Calculated properties

At the vdW-DF3-opt2 level, bismuthinite (Bi₂S₃) (Pnma, orthorhombic) shows an E_form of -0.43 eV atom⁻¹. Experiment gives it a formation enthalpy of -143 kJ/mol (298 K).
At the r²SCAN+D3 level, L12 Pd₃Sn shows an E_form of -0.53 eV atom⁻¹.
According to rev-vdW-DF2, scheelite-type CaMoO₄ has an E_form of -2.71 eV atom⁻¹. As measured, it has a formation enthalpy of -1546 kJ/mol (tetragonal, 298 K).
At the r²SCAN+rVV10 level, α-BLi₃O₃ shows an E_form of -2.44 eV atom⁻¹.
At the HSEsol level, α-SnS (Pnma) shows an E_form of -0.47 eV atom⁻¹. Experimentally, SnS (Pnma) has a formation enthalpy of -100 kJ/mol, or -0.518 eV/atom (298 K).
At the BLYP level, I₃PbTl (Cmcm, orthorhombic) shows an E_form of -0.73 eV atom⁻¹.
At the r²SCANh level, La₁₀OSe₁₄ (I4₁/acd, tetragonal) shows an E_form of -2.52 eV atom⁻¹.
At the vdW-DF-cx level, Fe₄O₅ (Cmcm, orthorhombic) shows an E_form of -1.20 eV atom⁻¹.
According to r²SCAN+rVV10, NdGaO3 (Pnma) has an E_form of -3.01 eV atom⁻¹.
According to r²SCAN+rVV10, CsH₂O₄P (P2₁/m, monoclinic) has an E_form of -2.00 eV atom⁻¹. When CsH2O4P (P21/m) is measured, the formation enthalpy is -374 kcal/mol (298 K).
At the PET-MAD (a learned potential that was trained on r²SCAN), at its own relaxed structure and not DFT's level, cubic Laves phase LaRh₂ shows an E_form of -0.74 eV atom⁻¹.
According to BEEF-vdW, YNiGe3 (Cmmm) has an E_form of -0.53 eV atom⁻¹.
At the r²SCANh level, LaSbS2Br2 (P21/c) shows an E_form of -1.56 eV atom⁻¹.
At the HSE06+D3 level, In₃Ru (P4₂/mnm, tetragonal) shows an E_form of -0.27 eV atom⁻¹.
At the vdW-DF3-opt2 level, orthorhombic Se₂Si (Ibam, orthorhombic) shows an E_form of -0.36 eV atom⁻¹. Experimentally, it has a formation enthalpy of -0.61 eV/atom (298 K, thermochemical tables).
At the DFT-HSE06 level, LiNZn (F-43m, cubic) shows an E_form of -0.30 eV atom⁻¹. In the lab, it shows a formation enthalpy of -137 kJ/mol (powder, high-temperature oxide melt drop solution calorimetry).
At the r²SCANh level, O₃PrSc (Pnma, orthorhombic) shows an E_form of -3.80 eV atom⁻¹.
According to optB88-vdW, CaCl2-type Br₂Ca (Pnnm, orthorhombic) has an E_form of -2.15 eV atom⁻¹. Measurements on it find a formation enthalpy of -675 kJ/mol (298 K).
At the r²SCAN+rVV10 level, CsBi4Te6 (C2/m) shows an E_form of -0.44 eV atom⁻¹.
According to r²SCAN+D4, yellow-phase CsI₃Pb has an E_form of -1.20 eV atom⁻¹. In the lab, it shows a formation enthalpy of -538.9 kJ/mol (solution calorimetry in DMSO).
At the revPBE level, CrNaO₆Si₂ (C2/c, monoclinic) shows an E_form of -2.31 eV atom⁻¹.
According to optB88-vdW, Cl₅Hg₇InS₆ (P-1, triclinic) has an E_form of -0.52 eV atom⁻¹.
According to HSEsol, CeIn₃ (Pm-3m, cubic) has an E_form of -0.63 eV atom⁻¹. Experimentally, CeIn3 (Pm-3m) has a formation enthalpy of -47.88 kcal/mol, or -0.5191 eV/atom (AuCu3 type, 298 K, DTA).
According to r²SCAN+D4, GdPd (Cmcm, orthorhombic) has an E_form of -0.84 eV atom⁻¹. Experiment gives it a formation enthalpy of -165.2 kJ/mol (powder, direct synthesis calorimetry).